First-principles data

Task: estimate the MACE-MPA-0+D3(BJ) (machine-learned potential) result for a 2D sheet of Sb4S3Se3 [Pmc2_1] (1L nanosheet).
Answer: formation energy -0.20 eV atom⁻¹

As measured, bulk MgSiAs2 (I-42d) has a band gap of 1.83 eV.
Q: What does PBEsol+D3(BJ) give for the (110) surface of chalcopyrite MgSiAs2 [I-42d] (6.3 Å film)?
A: The calculated band gap is 0.37 eV.

In experiments on BN (phase not stated), the band gap is 6.4 eV (300 K, indirect).
Task: estimate the HSE06@PBE result for wurtzite boron nitride.
Answer: calculated band gap 6.58 eV

Task: estimate the PBE result for TaSiC2 [P6_3mc].
Answer: cell parameter a 3.225 angstrom and unit-cell parameter c 11.07 angstrom